We ran HSE06 on cubic CsK<sub>2</sub>IrH<sub>6</sub> (space group #225) and found that its calculated minimum vertical gap between the valence and conduction bands is 4.72 eV, its calculated band gap with SOC is 4.32 eV and its calculated smallest direct gap including spin–orbit coupling (SOC) is 4.33 eV.
Experimentally, SnI2 (C2/m) has a band gap of 2.4 eV. Experimentally, SnI2 (layered 2H-PbI2 type (1T) monolayer, P-3m1) has a band gap of 2.94 eV (monolayer, film, scanning tunnelling spectroscopy). When monoclinic SnI<sub>2</sub> (space group #12) is calculated with HSE06, the calculated minimum vertical gap between the valence and conduction bands is 2.39 eV, the calculated band gap with SOC is 2.01 eV and the calculated smallest direct gap including spin–orbit coupling (SOC) is 2.26 eV.